Computed values

Compound, Space group, Case, Method, Volume [Å³/atom], expt.
NaYIn2I6, R3, -, PBEsol, 41.1, -
Cu3GeN, Pm-3m, -, TM, 12.2, -
WTiSi₃C₅, #156, uniaxially strained by -1.6% along [112̄0], HSE06, 11.2, -
RhAu, #141, -, HSE06, 15.7, -
Cu3Au-type PtNi₃, -, +1% biaxial strain parallel to (110), LDA, 11.5, -
Sr₂CaO₃, #164, +1% biaxial strain parallel to (0001), r2SCAN, 16.3, -
LaRu₂As₂, #139, -, r2SCAN+SOC, 19.1, -
NbTi₂Mo₅, #139, -, r2SCAN+SOC, 15.9, -
Ir2NiAu2, R-3m, -, HSE06, 15.0, -
Cr2AlB, P63/mmc, -, PBEsol, 11.1, -
NbTi₅C₆, #164, uniaxially strained by -1.5% along [0001], r2SCAN, 10.2, -
Zr₂ZnGa₃, #166, -, rev-vdW-DF2, 16.8, -
ReO3-type CaHfF₆, -, -, r2SCAN, 19.1, -
CaLu₂Ru, #123, -, LAK, 27.7, -
CaYAuTe3, Cmcm, -, r2SCAN, 29.5, -
ordered MoS₀.₅Se₁.₅, #2, -, rVV10, 21.4, -
Zr3N2, R3m, -, r2SCAN+rVV10, 14.5, -
Rb₂MgI₃Cl, #71, -, LDA, 35.5, -
Li₃PSSe₃, #8, -, r2SCAN, 22.1, -
ordered Sn₀.₅Ge₀.₅O₂, #119, +2% biaxial strain parallel to (001), PBEsol, 12.4, -
CsAgPo, #129, +1% biaxial strain parallel to (001), CAM-B3LYP+SOC, 40.6, -
BaCuSn3, I4mm, -, HSE06, 27.1, -
Ir₂Rh₂Cu, #8, -, HSE06, 13.4, -
ordered CsSr₀.₅Ca₀.₅Cl₃, #225, -, LDA, 31.1, -
BaS2, Immm, +3.6% biaxial strain in the (010) plane, WC, 30.5, unstrained BaS2 (C2/c): volume 29.04 Å³/atom (diffraction)
MoNbS2Se2, P-6m2, -, HSE06+D3(BJ), 18.4, -
Ti3B4, Immm, -, r2SCAN+rVV10+SOC, 9.6, -
TiRuTe, #216, -, WC, 19.1, -
Ba₃Si₅, #189, -, mBEEF, 28.6, -
ordered PbSe₀.₅Te₀.₅, #59, -, PBEsol, 31.3, -
YScNb₂O₈, #3, -, SevenNet-l3i5+D3(BJ) (machine-learned potential), 12.3, -
ordered Sn₀.₁₂₅Si₀.₃₇₅Ge₀.₅, #156, -, PBEsol, 22.9, -